rVV10 gives 1T-Lu2CCl2 (space group #164) a compression modulus of 46 GPa.
MACE-MPA-0 (machine-learned potential) gives Mn7PdN2 (space group #123) (remark: not the ground state) a formation energy per atom of -0.26 eV/atom.
PET-OMAD-S (machine-learned potential) predicts that La2Pd2Au3 (space group #12) (under biaxial strain of -0.75% in the (010) plane) has a volume per atom of 21.0 Å3/atom.
CAM-B3LYP gives SnPtSe4 (space group #12) a calculated E_gap of 3.41 eV.
HSE06+D3(BJ) predicts that LaH2Cl (space group #166) has a me* of 1.93 m₀.
HSE06 gives YTi2Ge4 (space group #71) (at the lattice parameters of YSc2Ge4) a N(E) within ~0.2 eV of EF of 0.510 states/eV per atom.
r2SCAN gives SrMg6Al2 (space group #123) a volume per atom of 24.2 Å3/atom.
r2SCAN+D3(BJ) predicts that HfTeHI (space group #160) ([1-100]–[0001] shear strain: +2.25%) (remark: doubtful) has a me* of 0.53 m₀.
LAK gives LiNaTa2S6 (space group #38) a calculated E_gap of 1.83 eV.
r2SCAN gives Zr5Ge3 (space group #193) (under 3 GPa pressure) a volume per atom of 19.4 Å3/atom.
PBEsol predicts that Fe6GaSn (space group P-6m2) has a volume per atom of 12.4 Å3/atom.
HSE06 gives In6N2P3Sb (space group #6) (under biaxial strain of -0.5% in the (010) plane) a N(E) within ~0.4 eV of EF of 0.057 states/eV per atom.
LDA gives TiNi5 (space group #12) a N(E) within ~0.2 eV of EF of 1.033 states/eV per atom.
HISS gives BaNpO3 (space group #221) a volume per atom of 17.0 Å3/atom.
MACE-MPA-0 (machine-learned potential) gives Ta4Fe2NiPdSn4 (space group #82) an elastic stiffness constant C44 of 53.69 GPa, a Hill-averaged Poisson ratio of 0.355, a polycrystalline P-wave velocity of 4.877 km s⁻¹, an isotropic aggregate VS of 2.309 km s⁻¹ and a Debye characteristic temperature from elastic data of 294.4 K.
r2SCAN predicts that Sc3Ti2N4 (space group #166) (at the lattice parameters of Sc3Zr2N4) has a mean NN distance of 2.225 Å and an average distance from the Ti site to its 6 nearest neighbors of 2.224 Å.
PBEsol predicts that AgCuCoSn (space group #47) ([010]–[100] shear strain: +1.5%) has a N(E) within ~0.2 eV of EF of 0.641 states/eV per atom, a Fermi-surface average of vF of 3.673 10⁵ m/s, a strain energy Es of 0.929 meV atom⁻¹ and a shear component of the stress tensor of 1.380 GPa.
vdW-DF2 predicts that ScNb4Fe5 (space group P4/mmm) (-1.2% uniaxial strain along [100]) has a N(E) within ~0.2 eV of EF of 0.843 states/eV per atom, a spin polarisation in the vicinity of the Fermi level of 58.52 % and a maximum local spin moment of 1.091 μB.
LDA predicts that BaMnSb (space group #129) (remark: not the ground state) has a total magnetic moment per atom of 1.22 μB per atom.
PBEsol predicts that Sr4Sb2Se (space group #139) has a me* of 0.10 m₀.
optB88-vdW gives Sr2PtCoSi2 (space group #115) (remark: doubtful: it relaxed to a cell whose proportions differ from the given one's by over 8%) a N(E) within ~0.2 eV of EF of 0.657 states/eV per atom, a G_VRH of 28.09 GPa, a modulus of elasticity (Hill average) of 66.45 GPa, an elastic stiffness constant C11 of 102.5 GPa, an elastic stiffness constant C12 of 24.05 GPa and an elastic stiffness constant C13 of 23.30 GPa.
In the lab, unstrained MgAl2O4 (Fd-3m) shows a volume of 9.87 Å³/atom (diffraction). rigid-ion Morse (force field) predicts that MgAl2O4 (space group #160) (uniaxially strained by -1.2% along [11-20]) has a volume per atom of 9.3 Å3/atom.
rSCAN predicts that Ag2MgC2O6 (space group #148) has a volume per atom of 10.9 Å3/atom.
HSE06 predicts that Nb2WSi3C6 (space group #156) (uniaxially strained by +1% along [1-100]) has a calculated E_gap of 0.00 eV.